First-principles data

Crystal  Space group  Theory  Result  measured
NaFeAs  P4/nmm  PBEsol  maximum local magnetic moment 1.21 μ_B; volume magnetization μ0M 0.00 T; modulus of the electron spin polarization P(EF) 0.0 %; FM stabilisation energy against the most favourable competing order -25 meV per magnetic atom  ordered moment = 0.1 μB (for Fe, roughly, in the orthorhombic phase that forms on cooling)
cubic NbV2In  No. 225  r²SCAN  maximum local magnetic moment 2.30 μ_B; volume magnetization μ0M 0.00 T; FM stabilisation energy against the most favourable competing order -447 meV per magnetic atom  -